We ran GGA-PBEsol on trigonal Ca1 O6 P1 Pd1 [P312, No. 149] ((0001) biaxial strain, ε_∥ = -3.6%, ε_⊥ = 0) and found that its energy relative to the unstrained cell is 41.24 meV/atom and its mean in-plane stress, positive in tension is -17.48 GPa. When rhombohedral Cd2 Te7 Zn5 [R3m, No. 160] ((0001) in-plane biaxial strain of +0.5%) is calculated with bond-order (force field), the volume is 29.3 Å³ per atom. We ran HSE06 hybrid DFT on V2Cu [Fmmm] (+2.4% biaxial strain in the (001) plane) and found that its mean Fermi velocity is 4.731 10⁵ m/s. We ran MACE-MPA-0 (machine-learned potential) on tetragonal Co1 Ge2 V5 [P-4m2, No. 115] and found that its formation energy is -0.31 eV per atom. When orthorhombic Al1 As3 Ga3 P1 [Pmm2, No. 25] (+3% [100] uniaxial strain, lateral dimensions fixed) is calculated with HSE06 hybrid DFT, the calculated band gap is 1.66 eV. When orthorhombic Al1 As5 B2 Ga2 [Imm2, No. 44] is calculated with TASK, the hole mass (harmonic mean over directions) is 0.207 m_e. We ran r2SCAN-L on Mg3Y3PtAgAl [P-6] (remark: doubtful) and found that its density of states within about 0.2 eV of the Fermi level is 0.774 states/eV per atom. We ran GGA-PBEsol on tetragonal B2 Mg1 Ni2 [I4/mmm, No. 139] (remark: without LO-TO splitting) and found that its highest zone-center phonon is 707 cm⁻¹. When cubic Au1 Cr3 [Pm-3n, No. 223] is calculated with AM05, the density of states within about 0.2 eV of the Fermi level is 1.131 states/eV per atom. We ran HSE06 hybrid DFT on trigonal Br6 Ca1 Rb1 Sb1 [P-31m, No. 162] and found that its density is 3.360 g/cm³, its mean distance to the nearest neighbour is 2.909 Å, its lattice constant a is 7.528 Å and its lattice constant c is 14.63 Å. When triclinic Al2 S1 Se1 Te1 [P1, No. 1] (P1 chemical order, 62% hetero-pairs) is calculated with MS2 (remark: doubtful: it includes the strain energy of another functional's geometry), the formation energy is -0.85 eV per atom. We ran GGA-PBEsol on MgHg4S4Se [Imm2] and found that its formation energy is -0.42 eV per atom. When CrPt3 [P63/mmc] (on the lattice of CrCo3) is calculated with v2-sregTM, the calculated band gap is 0.00 eV. We ran SG4 on indium antimonide-I ((110) in-plane biaxial strain of -0.8%) and found that its volume is 34.2 Å³ per atom. As measured, unstrained InSb (F-43m) has a volume of 34.12 Å³/atom (diffraction). When trigonal F6 Mo1 Na1 Rb1 [P312, No. 149] is calculated with GGA-PBEsol (remark: without LO-TO splitting), the highest zone-center phonon is 583 cm⁻¹. When PbGe2SSe2 [Imm2] is calculated with GGA-PBEsol, the formation energy is -0.31 eV per atom. We ran LAK on tetragonal Fe1 Rh1 Ti4 [P4/mmm, No. 123] (-1% uniaxial strain parallel to [110]) and found that its density of states within about 0.2 eV of the Fermi level is 0.700 states/eV per atom. When Ni4Cu5Sn3 [P3m1] is calculated with r2SCAN meta-GGA, the lattice constant a is 4.223 Å, the lattice constant c is 10.33 Å, the density is 9.456 g/cm³, the mean distance to the nearest neighbour is 2.559 Å, the shortest distance from Cu to its first shell of neighbours is 2.541 Å and the longest distance from Cu to its first shell of neighbours is 2.956 Å. We ran PET-OMat-S (machine-learned potential) on Hf2TaSi2 [P4/mbm] and found that its bulk modulus is 166 GPa. We ran HSE06 hybrid DFT on tetragonal Al1 Hf2 Nb1 O8 [I-4m2, No. 119] ((001) in-plane biaxial strain of -1.6%) and found that its onset of strong absorption (10 per μm) is 5.626 eV, its reflectance at 589 nm is 11.04 %, its refractive index at 589 nm is 1.995, its extinction coefficient at 589 nm is 0.000, its refractive index at 193 nm is 2.464 and its extinction coefficient at 193 nm is 0.395. When tetragonal Ge4 Ir1 Ni4 Pd1 Si2 [I4mm, No. 107] ((100) in-plane biaxial strain of +0.8%) is calculated with MACE-MPA-0 (machine-learned potential), the energy relative to the unstrained cell is 0.938 meV/atom and the mean in-plane stress, positive in tension is 1.341 GPa. When monoclinic Ag2 Cd1 S2 Se1 Sn1 Te1 [Cm, No. 8] (+2.4% [010] uniaxial strain, lateral dimensions fixed) is calculated with SOGGA, the energy relative to the unstrained cell is 3.103 meV/atom and the uniaxial stress, positive in tension is 1.663 GPa. We ran r2SCAN meta-GGA on cubic Al2 Pd1 [Fm-3m, No. 225] (at 4 GPa) and found that its lattice constant a is 5.842 Å, its density is 5.344 g/cm³, its mean distance to the nearest neighbour is 2.529 Å, its shortest distance from Al to its first shell of neighbours is 2.529 Å, its longest distance from Al to its first shell of neighbours is 2.529 Å and its change in volume is -3.059 %. When tetragonal barium zirconate (BaZrO3) [I4/mcm, No. 140] is calculated with BLYP, the formation energy is -3.41 eV per atom. When BaZrO3 (Pm-3m) is measured, the formation enthalpy is -1779.5 kJ/mol, or -3.6886 eV/atom (298 K).